First-principles data

With DFT (LDA), we obtain for TaPtS3Se (P3m1) a density of states N(E) averaged over approximately EF ± 0.2 eV of 0.602 states/eV per atom.

Experimentally, TaPt2 (Cmcm) has a volume of 15.90 Å³/atom (diffraction). Calculations on TaPt2 (Cmcm) with MS-B86bl yield a cell volume per atom of 15.9 Å3/atom.

Calculations on LaAgZnAs2 (P3m1) with DFT (PBEsol) yield a cell volume per atom of 22.0 Å3/atom.

Calculations on YPd6Si (P4/mmm) with DFT (r2SCAN) yield a density of states N(E) averaged over approximately EF ± 0.2 eV of 0.347 states/eV per atom.

With r²SCAN+D3(BJ), we obtain for ordered Mg0.25Zn0.75Se0.5Te0.5 (P3m1) a min. optical phonon freq. at Γ (imag. as negative) of 30.76 1/cm, an ε∞ (isotropic average) of 6.407 and a n_avg (long-wavelength limit, mean over directions) of 2.531.

Calculations on ordered Cd0.4Hg0.6Te (R3m) with DFT (PBEsol) (remark: without LO-TO splitting) yield a highest Γ-point phonon frequency of 152 1/cm.

With PET-MAD-S 1.6 (machine-learned potential), we obtain for NaInTe2 (C2) a ΔHf of -0.74 eV per atom.

With DFT (PBEsol), we obtain for LaPdGaSn (R3m) (on the lattice of LaPdGaAl) a phonon-limited basal-plane resistivity at 300 K of 29.31 μΩ cm, a phonon-limited electrical resistivity ρc at 300 K of 50.08 μΩ cm, an electron-phonon coupling constant λ of 0.506 and an electronic mean free path ℓ at 300 K of 4.705 nm.